Au4Sc (space group I4/m) by HSE06 (remark: doubtful: it includes the strain energy of another functional's geometry) -> formation energy -0.58 eV per atom [lab value: formation enthalpy = -286.5 kJ/mol (high-temperature direct synthesis calorimetry)]
Ru2Al3 (space group I4/mmm, no. 139) by r2SCAN+D3(BJ) -> formation energy -0.78 eV per atom
LaLuNb2S8 (space group I-4) by PBEsol -> formation energy -1.27 eV per atom
Sr2OTe (space group P4/nmm, no. 129) by r2SCAN (remark: doubtful: two programs disagree under PBEsol) -> formation energy -2.52 eV per atom
CaPt3B (space group P4mm, no. 99) by AM05 -> formation energy -0.67 eV per atom
PdCl4 (space group I41md, no. 109) by PBEsol -> formation energy -0.33 eV per atom
CsBeBrCl2 (space group Cc, no. 9) by MS2 (remark: doubtful: it includes the strain energy of another functional's geometry) -> formation energy -1.74 eV per atom
YRu2Zn2C (space group P4/mmm, no. 123) by PBEsol -> formation energy -0.29 eV per atom
Na5InO4 (space group C2/m, no. 12) by WC -> formation energy -1.38 eV per atom
AgGaGeSe4 (space group I-4, no. 82) by r2SCAN+D3(BJ)-ATM -> formation energy -0.44 eV per atom
GeSiS2Se2 (space group C2, no. 5) by vdW-DF-cx (remark: doubtful: it includes the strain energy of another functional's geometry) -> formation energy -0.43 eV per atom
NbPtS2Se2 (space group P-3m1, no. 164) by r2SCAN+D3(BJ) -> formation energy -0.80 eV per atom
MgGa2GeN4 (space group I-4, no. 82) by AM05 -> formation energy -0.63 eV per atom
KIBr2 (space group R-3m, no. 166) by r2SCAN -> formation energy -1.17 eV per atom
SrNiSnGe2 (space group I4mm) by HSE06 -> formation energy -0.41 eV per atom
Ta3NbV2N6 (space group P-6, no. 174) by PET-OMAD-S (machine-learned potential) -> formation energy -1.21 eV per atom
Ga3GeCN3 (space group Pm, no. 6) by r2SCAN+D3(BJ)-ATM -> formation energy -0.41 eV per atom
Y2ZnNi3 (space group R-3m, no. 166) by PBEsol -> formation energy -0.39 eV per atom
MgAgZn4Al6 (space group C2/m) by LDA (remark: doubtful: it includes the strain energy of another functional's geometry) -> formation energy 0.03 eV per atom
CsRb3Mg4Bi4 (space group I4mm) by PBEsol -> formation energy -0.50 eV per atom
InGa4As3Sb2 (space group R3m, no. 160) by OFR2 -> formation energy -0.26 eV per atom
TiNi2 (space group Fd-3m, no. 227) by LDA -> formation energy -0.39 eV per atom
K3Y2LuTe6 (space group C2/m, no. 12) by HSE06 -> formation energy -1.61 eV per atom
LaYSe3 (space group Fdd2, no. 43) by PET-OMAD-S (machine-learned potential) -> formation energy -1.84 eV per atom
MgScAu2 (space group Fm-3m, no. 225) by HSE06 (remark: doubtful: it includes the strain energy of another functional's geometry) -> formation energy -0.76 eV per atom
Sc3Ti3In2 (space group Amm2, no. 38) by r2SCAN (remark: doubtful: it includes the strain energy of another functional's geometry) -> formation energy -0.24 eV per atom
Nb4GePN2 (space group P-6m2) by HSE06 -> formation energy -0.87 eV per atom
Sc4Nb4SnGe3 (space group I4mm, no. 107) by rev-vdW-DF2 (remark: doubtful: it includes the strain energy of another functional's geometry) -> formation energy -0.55 eV per atom
Sr4OSe3 (space group R-3m) by r2SCAN+D3(BJ) -> formation energy -2.45 eV per atom
Ga4AlBSb6 (space group P3m1) by PET-MAD-S 1.6 (machine-learned potential) -> formation energy -0.07 eV per atom
Sn5STe4 (space group R-3m, no. 166) by PBEsol -> formation energy -0.32 eV per atom
In6GaAlP8 (space group R3m, no. 160) by LDA (remark: doubtful: it includes the strain energy of another functional's geometry) -> formation energy -0.27 eV per atom